Calculated properties

Sr2Ir3O8 (space group R-3m) | r2SCAN | bulk modulus 129 GPa
hexagonal YZn5 (space group #191) | RPBE (remark: −1.06 eV and −1.52 eV on other faces) | RPBE adsorption energy of OH -0.77 eV
LaNiZn (space group P-62m) | r2SCAN+rVV10 | elongation of the equilibrium crystal shape 1 | flatness of the crystal's equilibrium form 1.109 | largest {hkl} Wulff area fraction 22 % | weighted surface energy of the Wulff shape 1.25 J/m² | formation energy of a 5 nm nanoparticle -0.159 eV per atom | sphericity Ψ of the equilibrium particle shape 0.98
orthorhombic RuSiB (space group #62), non-spin-polarized | r2SCAN | volume per atom 10.8 Å³/atom
orthorhombic Rb2PdSe2 (space group #71) | r2SCAN, with the LDA for the positron | positron bulk lifetime τb 228 ps
orthorhombic Sr2La2O5 (001) (space group #64) | r2SCAN+rVV10 | γ_surf 1.19 J/m²
wurtzite GaN (space group P63mc) | an optimally tuned hybrid with spin-orbit coupling | theoretical bandgap energy 3.54 eV; vs lab value: band gap 3.5 eV (wurtzite)
KRu2Sb2 (space group I4/mmm) | r2SCAN+rVV10 | volume per atom 23.4 Å³/atom
PrNiSi2 (space group Cmcm), (150) surface, no spin | r2SCAN | γ_surf 1.46 J/m²
CsBiCl4 (space group C2/c) | r2SCAN+rVV10 | bulk modulus 15 GPa
tetragonal Cu2BeSnSe4 (space group #82), cobalt in an interstitial position (Co_i) | r2SCAN, against HSE06's band edges | donor ionization energy ΔED from the conduction band edge 0.33 eV | depth of the defect's deepest level from the nearer band edge 0.33 eV
monoclinic Er3PdSn3 (113) (space group #12) | r2SCAN | γ_surf 1.07 J/m²
ZrCuGa (space group P63/mmc) | r2SCAN | total magnetic moment per atom 0.00 μ_B/atom
rhombohedral PbSb2Te4 (space group #166), neutral vacant antimony site (VSb) | r2SCAN+rVV10 | net magnetic moment of the vacancy supercell relative to the pristine supercell 0.00 μ_B
skutterudite NiSb3 | r2SCAN | total magnetic moment per atom 0.00 μ_B/atom
InGaSeS (space group P-3m1) | r2SCAN+rVV10 | volume per atom 25.5 Å³/atom